First-principles data

* Sr2ScSbO6 (I4/m), neutral Sb-on-Sr antisite, 30-atom cell: LC-ωPBE (remark: doubtful) calculated largest eigenvalue gap in the neighborhood of the Fermi level 6.469 eV
* Be$_{8}$PO$_{7}$ (Cm, #8), well-separated dopants: PBEsol calculated largest eigenvalue gap in the neighborhood of the Fermi level 3.958 eV, calculated energy separation between the highest filled and lowest empty states 0.023 eV
* Zn$_{5}$MgO$_{6}$ (P$\bar{4}$m2, #115): r2SCAN calculated largest eigenvalue gap in the neighborhood of the Fermi level 1.464 eV, calculated energy separation between the highest filled and lowest empty states 1.464 eV
* TaInO$_{4}$ (Pnc2, #30), point defect O$_{i}^{0}$, supercell size: 24 atoms: RS-DDH calculated largest eigenvalue gap in the neighborhood of the Fermi level 5.327 eV, calculated energy separation between the highest filled and lowest empty states 5.327 eV
* ordered Ga$_{0.875}$Al$_{0.125}$P (R3m, #160): HSE06 calculated largest eigenvalue gap in the neighborhood of the Fermi level 2.252 eV, calculated energy separation between the highest filled and lowest empty states 2.252 eV
* Na2Te3Mo3O16 (C2): r2SCAN calculated largest eigenvalue gap in the neighborhood of the Fermi level 2.822 eV, calculated energy separation between the highest filled and lowest empty states 2.822 eV; vs expt.: band gap 2.95 eV
* WTiK$_{2}$N$_{4}$ (I$\bar{4}$, #82): DD-r2SCANH calculated largest eigenvalue gap in the neighborhood of the Fermi level 3.354 eV, calculated energy separation between the highest filled and lowest empty states 3.354 eV
* SiO$_{2}$ (P6$_{3}$22, #182), point defect Re$_{Si}$, substituted fraction x = 1/12: SCAN+rVV10 (remark: doubtful: the cell's symmetry or starting geometry may have kept it from a lower structure) calculated largest eigenvalue gap in the neighborhood of the Fermi level 2.330 eV, calculated energy separation between the highest filled and lowest empty states 0.918 eV; vs expt.: undoped SiO2 (hexagonal, P3121): band gap 8.9 eV (direct)
* Ga$_{6}$PAs$_{4}$Sb (Pmm2, #25), point defect Sb$_{Ga}^{0}$ (site 3 of 6), supercell size: 24 atoms: HSE06 calculated largest eigenvalue gap in the neighborhood of the Fermi level 0.243 eV, calculated energy separation between the highest filled and lowest empty states 0.000 eV
* wurtz-stannite CdAg$_{2}$GeS$_{4}$, point defect Bi$_{Cd}$, substituted fraction x = 1/4: DD-RSH-CAM (remark: doubtful) calculated largest eigenvalue gap in the neighborhood of the Fermi level 1.196 eV; vs expt.: undoped CdAg2GeS4 (orthorhombic, Pna2_1, Pna21): band gap 2.32 eV
* SrMoO4 (C2/c), Zr substituting for Mo, 1 in 4: HSE06 calculated largest eigenvalue gap in the neighborhood of the Fermi level 2.745 eV, calculated energy separation between the highest filled and lowest empty states 1.840 eV, net spin magnetisation per cell 2 μ_B, maximum atom-resolved spin moment 0.698 μ_B
* ζ-Nb$_{2}$O$_{5}$, point defect La$_{Nb}$, substituted fraction x = 1/8: r2SCANh calculated largest eigenvalue gap in the neighborhood of the Fermi level 2.300 eV, calculated energy separation between the highest filled and lowest empty states 2.300 eV, net spin magnetisation per cell 2 μ_B, maximum atom-resolved spin moment 1.114 μ_B; vs expt.: undoped Nb2O5 (phase not stated): band gap 3.4 eV (approximate)
* cubic ZnS: RS-DDH calculated largest eigenvalue gap in the neighborhood of the Fermi level 3.465 eV, calculated energy separation between the highest filled and lowest empty states 3.465 eV; vs expt.: band gap 3.68 eV (cubic, 298 K)
* cubic antiperovskite Ca$_{3}$GeO (Pm$\bar{3}$m, #221): HSE06 calculated largest eigenvalue gap in the neighborhood of the Fermi level 0.512 eV, calculated energy separation between the highest filled and lowest empty states 0.512 eV; vs expt.: Ca3GeO (Imma): band gap 0.8 eV (powder, diffuse reflectance)
* MgB7 (C2/m), O substituting for B (site 1 of 5), 1 in 56: RS-DDH (remark: doubtful) calculated largest eigenvalue gap in the neighborhood of the Fermi level 0.434 eV; vs expt.: undoped MgB7 (Imma): band gap 1.9 eV (single crystal, UV-vis spectroscopy)
* RbGeBr2I (P21/m), neutral I-on-Ge antisite, 30-atom cell: HSE06 calculated largest eigenvalue gap in the neighborhood of the Fermi level 1.012 eV, calculated energy separation between the highest filled and lowest empty states 0.932 eV, net spin magnetisation per cell 1 μ_B, maximum atom-resolved spin moment 0.192 μ_B
* GaAl6P7 (R3), neutral Al vacancy (site 2 of 2), 28-atom cell: vdW-DF2 calculated largest eigenvalue gap in the neighborhood of the Fermi level 1.512 eV, calculated energy separation between the highest filled and lowest empty states 0.201 eV
* Zn$_{5}$AlSeTe$_{5}$ (P1, #1), two solute atoms near each other: HSE06 calculated largest eigenvalue gap in the neighborhood of the Fermi level 1.719 eV, calculated energy separation between the highest filled and lowest empty states 1.719 eV
* ScZnCrO4 (Imma), neutral Zn vacancy, 28-atom cell: DSH calculated largest eigenvalue gap in the neighborhood of the Fermi level 2.006 eV, net spin magnetisation per cell 0.000 μ_B, maximum atom-resolved spin moment 2.591 μ_B
* AgNa$_{2}$Cl$_{3}$ (C2/m, #12): PBEsol (remark: doubtful: it relaxed to a cell whose proportions differ from the given one's by over 8%) calculated largest eigenvalue gap in the neighborhood of the Fermi level 2.328 eV, calculated energy separation between the highest filled and lowest empty states 2.328 eV
* ZnMg$_{2}$S$_{2}$Se (Cmc2$_{1}$, #36), point defect Bi$_{Zn}$, substituted fraction x = 1/8: HISS calculated largest eigenvalue gap in the neighborhood of the Fermi level 1.575 eV, calculated energy separation between the highest filled and lowest empty states 1.379 eV, net spin magnetisation per cell 1 μ_B, maximum atom-resolved spin moment 0.326 μ_B
* Sn$_{2}$Zr$_{2}$S$_{7}$Se (P3m1, #156), point defect Br$_{S}$ (site 5 of 7), dopant: Br, 14.3%: r2SCAN+D3(BJ) calculated largest eigenvalue gap in the neighborhood of the Fermi level 0.497 eV, calculated energy separation between the highest filled and lowest empty states 0.000 eV
* BeAs2 (C2/c), Sb substituting for As (site 2 of 5), 1 in 16: evGW0@r2SCAN calculated largest eigenvalue gap in the neighborhood of the Fermi level 0.999 eV, calculated energy separation between the highest filled and lowest empty states 0.999 eV
* SnS$_{2}$ (I4$_{1}$/amd, #141), point defect Na$_{Sn}$, substituted fraction x = 1/8: HSE06 (remark: doubtful: the run may have ended in a false, metastable or unconverged electronic or spin state) calculated largest eigenvalue gap in the neighborhood of the Fermi level 1.333 eV, calculated energy separation between the highest filled and lowest empty states 0.000 eV, net spin magnetisation per cell 0.000 μ_B, maximum atom-resolved spin moment 0.000 μ_B; vs expt.: undoped SnS2 (2H, P-3m1): band gap 2.2 eV (indirect)